Task: estimate the PBE+D3(BJ) result for blue gold (AuIn₂) (uniaxial strain ∥ [001]: -0.5%).
Answer: volume 24 Å³ per atom
In experiments on unstrained AuIn2 (Fm-3m), the volume is 22.91 Å³/atom (diffraction).

Q: What does rSCAN give for 3C-CSi (F4̄3m) (uniaxial strain ∥ [110]: -2%)?
A: The electron effective mass is 0.29 m₀.
As measured, unstrained CSi (zincblende, F-43m) has an electron mass of 0.31 m_e.

Q: What does PBEsol give for Lu (P63/mmc) (-1% uniaxial strain along [0001])?
A: The (ρλ)_ab is 13.53 10⁻¹⁶ Ω m², the c-axis resistivity scaling figure of merit (ρ_0λ) is 5.745 10⁻¹⁶ Ω m², the ΔE vs. the undeformed cell is 0.801 meV atom⁻¹ and the uniaxial tensile stress (negative in compression) is -0.982 GPa.

Task: estimate the PBEsol result for Br₄K₃Na (Pm3̄m).
Answer: isotropic shear modulus μ (Hill approximation) 8.69 GPa, Young's modulus (Voigt–Reuss–Hill average) 22.20 GPa, highest zone-center phonon frequency of the computed cell 139.1 cm^-1, alloy formation enthalpy from the Fm3̄m parent compounds NaBr and KBr 24.73 meV atom⁻¹, Poisson's ratio (Voigt–Reuss–Hill average) 0.277 and polycrystalline longitudinal elastic wave velocity v_l 3.133 km/s

Q: What does PBEsol+D3(BJ) give for LiZnP (F-43m) (at 8 GPa)?
A: The orientationally averaged effective hole mass (harmonic average) is 0.225 m₀.

Q: What does SevenNet-0 (machine-learned potential) give for L12 Pd₃Ti (Pm3̄m)?
A: The volume is 15 Å³ per atom.
In the lab, Pd3Ti (Pm-3m) shows a volume of 13.94 Å³/atom (diffraction).

Q: What does PET-OMAD-S (machine-learned potential) give for IrRh₃ (Pm3̄m)?
A: The volume is 14 Å³ per atom.

Q: What does GLLB-SC give for zinc blende CdSe (F4̄3m) (P = 4 GPa)?
A: The calculated E_g^dir is 1.622 eV.
In experiments on CdSe (sphalerite, F-43m) at ambient pressure, the band gap is 1.7 eV (300 K, direct).